Simulation summary

Be15SiB2C6 (space group Imm2), (011) surface by DFT (r2SCAN) -> surface energy σ 1.48 J/m²
rhombohedral TaZn (space group R-3m) by DFT (r2SCAN) -> D_calc 13.19 g/cc, ΔE vs. competing phases 23 meV/atom, E_coh per atom 4.84 eV/atom, N(E_F) 0.43 per eV per atom
orthorhombic LaZnSiSb (space group Cmm2) by r²SCAN+rVV10 -> formation enthalpy -0.68 eV/atom
hexagonal copper orthoborate (space group P-62m) by r²SCAN+U -> atomic volume 16.0 A^3/atom; vs expt.: Cu3(BO3)2 (P-1): volume = 10.25 Å³/atom (diffraction)
monoclinic V₆SiC₃ (space group P2₁/m) by DFT (r2SCAN) -> B_0 244 GPa
trigonal InW₃O₉ (space group P-3m1) by DFT (r2SCAN) -> net magnetic moment μ 0.00 μB/atom
trigonal germanium diselenide (space group P-3m1), nonmagnetic calculation by r²SCAN+rVV10 -> D_calc 5.55 g/cc, E_coh per atom 3.33 eV/atom, N(E_F) 0.075 per eV per atom; vs expt.: GeSe2 (amorphous): density = 4.16 g/cm³ (293 K); GeSe2 (phase not stated): cohesive energy = 3.14 eV per atom (heats of formation)
monoclinic Ta₃CoB₄ (space group P2₁/m) by DFT (r2SCAN) -> atomic volume 10.3 A^3/atom
orthorhombic TlRhO₃ (space group Pnma) by DFT (r2SCAN) -> net magnetic moment μ 0.00 μB/atom
cubic Fe₃Rh (space group Fm-3m) by DFT (r2SCAN) -> formation enthalpy -0.14 eV/atom
triclinic Ba₂MnAlN₃ (space group P-1) by DFT (r2SCAN) -> D_calc 5.53 g/cc, ΔE vs. competing phases 132 meV/atom, E_coh per atom 4.49 eV/atom
orthorhombic Ta₁₂Mn₁₂C₅(101) surface (space group Imm2) by DFT (r2SCAN) -> surface energy σ 2.42 J/m²
monoclinic Mg₂HfAs (space group Pm) by r²SCAN+rVV10 -> D_calc 5.95 g/cc, ΔE vs. competing phases 69 meV/atom, E_coh per atom 3.87 eV/atom, N(E_F) 0.36 per eV per atom
Fe2NF3 (space group P21/c) by r²SCAN+U -> D_calc 4.01 g/cc, ΔE vs. competing phases 303 meV/atom
monoclinic CuHgO₂ (space group P2₁/c) by r²SCAN+U -> B_0 77 GPa
monoclinic La₆O₈(O₂) (space group C2/m) by DFT (r2SCAN) -> formation enthalpy -3.46 eV/atom